Computed values

Task: estimate the DFT-r2SCAN result for Ta$_4$MoSb$_2$ (I4/mmm).
Answer: enthalpy of formation 0.03 eV atom⁻¹

Q: What does DFT-PBE give for L10 CoPt (P4/mmm)?
A: The total magnetic moment per atom is 1.15 Bohr magnetons per atom.
Experimentally, CoPt (P4/mmm) has a net moment of 1.2 μB/atom.

Q: What does DFT-r2SCAN give for BaSc2ZrSe6 (R-3)?
A: The r2SCAN-calculated ε$_{inf}$ is 6.50.

Q: What does a learned potential, which relaxed it where DFT didn't give for Mn$_2$OF$_2$ (Cc)?
A: The MLIP-optimized volume is 12.51 Å^3/atom, the formation energy of the structure optimised solely with a machine-learnt potential is -2.543 eV atom⁻¹ and the MLIP E$_{hull}$ (MLIP-relaxed structure) is 65 meV atom⁻¹.

Task: estimate the r²SCAN linear response, mean field result for Ca$_3$Fe$_2$O$_5$Br$_2$ (Cmmm).
Answer: mean-field Néel temperature T_N from linear-response theory 1276 K

Task: estimate the DFT-r2SCAN result for WMnGa$_4$ (P6$_4$22).
Answer: density ρ 9.48 g/cm³, E$_{hull}$ (compound itself excluded from the hull) 151 meV atom⁻¹, crystal binding energy relative to isolated atoms 3.74 eV atom⁻¹ and total DOS at the Fermi energy 0.38 per eV per atom

Task: estimate the DFT-r2SCAN result for Ba$_2$Sr$_2$Fe$_3$O$_8$ (I4/mmm).
Answer: calculated band gap 0.69 eV

Q: What does DFT-r2SCAN give for SiClF$_3$ (R3m)?
A: The density ρ is 1.85 g/cm³, the E$_{hull}$ (compound itself excluded from the hull) is 20 meV atom⁻¹ and the crystal binding energy relative to isolated atoms is 4.60 eV atom⁻¹.

Task: estimate the DFT-r2SCAN result for MnVO3(AsO4) (P1).
Answer: density ρ 4.07 g/cm³, E$_{hull}$ (compound itself excluded from the hull) 34 meV atom⁻¹ and crystal binding energy relative to isolated atoms 4.94 eV atom⁻¹

Task: estimate the DFT-r2SCAN result for SrHf(BO$_3$)$_2$ (R$\bar{3}$).
Answer: density ρ 5.25 g/cm³, E$_{hull}$ (compound itself excluded from the hull) -14 meV atom⁻¹ and crystal binding energy relative to isolated atoms 6.96 eV atom⁻¹

Task: estimate the r²SCAN+U result for FeMo$_2$O$_4$ (Cmcm).
Answer: enthalpy of formation -1.71 eV atom⁻¹

Task: estimate the r²SCAN+rVV10 result for KMgScSe$_3$ (R3m).
Answer: total magnetic moment per atom 0.00 Bohr magnetons per atom